We ran DFT-r2SCAN on ZrNb₂MoGe₄ (No. 166) and found that its theoretical density is 7.972 g/cc, its average nearest-neighbor distance is 2.664 Å, its unit-cell edge length a is 4.312 Å, its c lattice constant is 25.75 Å and its ⟨d⟩ from the Ge site to its 6 NNs is 2.719 Å.
We ran PET-OMat-S (machine-learned potential) on ErAlSi₂ (No. 164) and found that its compression modulus is 81 GPa.
We ran DFT-r2SCAN on Cu₆AlGe (No. 123) (on the lattice of Cu6InGe) and found that its DOS within ~0.2 eV of E_F is 0.302 states/eV per atom.
We ran vdW-DF-cx on MnIr₄Ge₆ (No. 121) (on the lattice of MnCo4Ge6) and found that its net magnetic moment μ is 0.39 μB per atom.
We ran DFT-HSE06 on Ba₂LaNbO₆ (No. 12) (+1.5% uniaxial strain along [010]) and found that its calculated minimum vertical band gap is 4.705 eV, its total energy per atom referenced to zero strain is 1.448 meV/atom and its uniaxial stress (+ tensile, − compressive) is 2.111 GPa.
We ran DFT-PBEsol on Cs₄Pb₄I₃Cl₉ (No. 6) (+2% biaxial strain in the (100) plane) and found that its harmonic mean of the directional hole effective masses is 1.753 mₑ, its total energy per atom referenced to zero strain is 1.580 meV/atom and its mean in-plane normal stress in the tension-positive convention is 0.378 GPa.
When AgCu₈ (No. 162) is calculated with EAM (force field), the lowest zone-center optical phonon frequency (negative if imaginary) is 56.76 cm-1.
We ran PET-OMat-S (machine-learned potential) on MgZn₂O₃ (No. 119) and found that its cell volume per atom is 12.3 Å³ per atom.
When BaLaPt (No. 129) is calculated with DFT-PBEsol, the theoretical density is 7.978 g/cc, the average nearest-neighbor distance is 2.972 Å, the unit-cell edge length a is 5.238 Å and the ⟨d⟩ from the La site to its 4 NNs is 2.917 Å.
We ran rVV10 on C2H5F6N2Bi (P21/c) (remark: without LO-TO splitting) and found that its highest optical phonon frequency at Γ is 3282 cm-1.
We ran r2SCAN+SOC on Fe₇Pb (No. 139) and found that its DOS within ~0.2 eV of E_F is 0.553 states/eV per atom, its maximum local spin moment is 2.694 Bohr magnetons and its maximum magnitude of the site-projected orbital moment is 0.057 Bohr magnetons.
We ran DFT-r2SCAN on FeMn₂PtNi₄ (No. 47) (remark: not the ground state) and found that its cell volume per atom is 12.2 Å³ per atom.
When ZrCr₂Pd₉ (No. 123) is calculated with PBEsol+SOC, the DOS within ~0.4 eV of E_F is 0.915 states/eV per atom, the maximum local spin moment is 2.872 Bohr magnetons and the maximum magnitude of the site-projected orbital moment is 0.029 Bohr magnetons.
When PtTaS2Se2 (C2/m) (on the lattice of HfTaS2Se2) is calculated with DFT (LDA), the DOS within ~0.2 eV of E_F is 0.564 states/eV per atom.
When sodium antimony disulfide (NaSbS₂) (No. 15) is calculated with DFT-PBEsol, the elastic-constant Debye temperature T_D is 249.4 K.
When CdZn₄S₂Se₃ (No. 160) (+2.4% biaxial strain in the (0001) plane) is calculated with DFT-HSE06, the calculated E_g is 2.20 eV.
We ran PET-OMat-S (machine-learned potential) on In₄AlAs₅ (No. 8) and found that its lowest zone-center optical phonon frequency (negative if imaginary) is 49.51 cm-1.
When Y₆N₅F (No. 12) (-1% biaxial strain in the (001) plane) is calculated with DFT-PBEsol, the cell volume per atom is 14.1 Å³ per atom.
When Ta₇In (No. 65) (at 9 GPa) is calculated with DFT-r2SCAN, the unit-cell edge length a is 6.524 Å, the length of lattice vector b is 12.92 Å, the c lattice constant is 3.353 Å, the theoretical density is 16.24 g/cc, the average nearest-neighbor distance is 2.818 Å and the shortest bond length from In to its first coordination sphere is 2.940 Å.
We ran PET-OMat-S (machine-learned potential) on Ag₈Al (No. 139) and found that its elastic stiffness coefficient c44 is 35.52 GPa, its Hill-averaged Poisson ratio is 0.384, its polycrystalline longitudinal sound velocity is 3.553 km s⁻¹, its transverse wave speed c_T in a polycrystalline solid is 1.542 km s⁻¹ and its elastic-constant Debye temperature T_D is 199.7 K.
When MoTiSiC₃ (No. 156) is calculated with DFT-PBEsol, the DOS within ~0.2 eV of E_F is 0.435 states/eV per atom.
We ran DFT-r2SCAN on V₉O₁₇ (No. 2) and found that its unit-cell edge length a is 5.413 Å, its length of lattice vector b is 6.989 Å, its c lattice constant is 14.51 Å and its theoretical density is 4.714 g/cc. In experiments on it, a = 5.422, b = 7.014, c = 14.525 Å (single crystal, single-crystal X-ray diffraction, on the paper's own axes).
When Sr₂NbIrO₆ (No. 225) is calculated with DFT-r2SCAN (remark: doubtful), the electron band mass is 0.37 mₑ.
We ran DFT-r2SCAN on Cs₄CdSc₂Cl₁₂ (No. 166) (+1.12% shear strain between [11-20] and [1-100]) (remark: doubtful) and found that its electron band mass is 2.40 mₑ.